Computed values

r2SCAN predicts that Al8Cu4Y [I4/mmm, no. 139] has a ρ_calc of 4.774 g/cm³, a mean nearest-neighbor separation of 2.614 Å, a lattice parameter a of 8.741 Å, a unit cell dimension c of 5.090 Å and an Y-site bond length averaged over the 20 nearest neighbours of 3.221 Å. Experimentally, it has a = 8.72, c = 5.16 Å (CeMn4Al8 type).
PET-OMat-S+D3(BJ) (machine-learned potential) predicts that BiSbSe3 [R3m, no. 160] has a lowest zone-center optical phonon frequency (negative if imaginary) of 47.78 cm-1.
PET-OMat-S (machine-learned potential) predicts that manganese monotelluride [P6_3/mmc, no. 194] ((0001)-plane biaxial strain: +2.4%) (remark: doubtful: it relaxed to a cell whose proportions differ from the given one's by over 8%) has a mean atomic volume of 23.9 Å³/atom. Experimentally, unstrained MnTe (Fm-3m) has a volume of 26.73 Å³/atom (diffraction).
SevenNet-0 (machine-learned potential) gives WHfN [P31m, no. 157] ((11-20)-plane biaxial strain: +1.6%) a mean atomic volume of 14.0 Å³/atom.
revPBE gives a sheet of BSb (+1.2% biaxial strain in its plane) a valence band maximum below the vacuum level of 4.36 eV.
PET-OMat-S (machine-learned potential) predicts that TaSi [Cmmm] has a mean atomic volume of 15.9 Å³/atom.
PBE predicts that PtPdGeSi [Pm, no. 6] ((100)-plane biaxial strain: -4.5%) has an electronic DOS g(EF) of 0.266 states/eV per atom, a strain-induced change in total energy of 43.91 meV per atom and a mean in-plane stress σ∥ (positive = tensile) of -9.856 GPa.
PBE predicts that VTaO5 [C2/m, no. 12] ((001)-plane biaxial strain: +1%) has a largest Ta–ligand distance in the first coordination shell of 2.162 Å and a strain along the (001) plane normal of -1.350 %.
PBEsol gives Ti6CN5 [P2/m, no. 10] (applied [010]–[100] shear of +2.25%) a mean nearest-neighbor separation of 2.092 Å, a shortest Ti–neighbor distance in the first coordination shell of 2.084 Å and a largest Ti–ligand distance in the first coordination shell of 2.141 Å.
r2SCAN gives GaAlAs2 [P3m1] an electron effective mass of 0.10 m0.
rev-vdW-DF2 predicts that BeSrF4 [Pmmn] has an E_form of -3.75 eV per atom.
PBEsol gives Cu2LiRbTe2 [P-3m1, no. 164] an E_form of -0.55 eV per atom.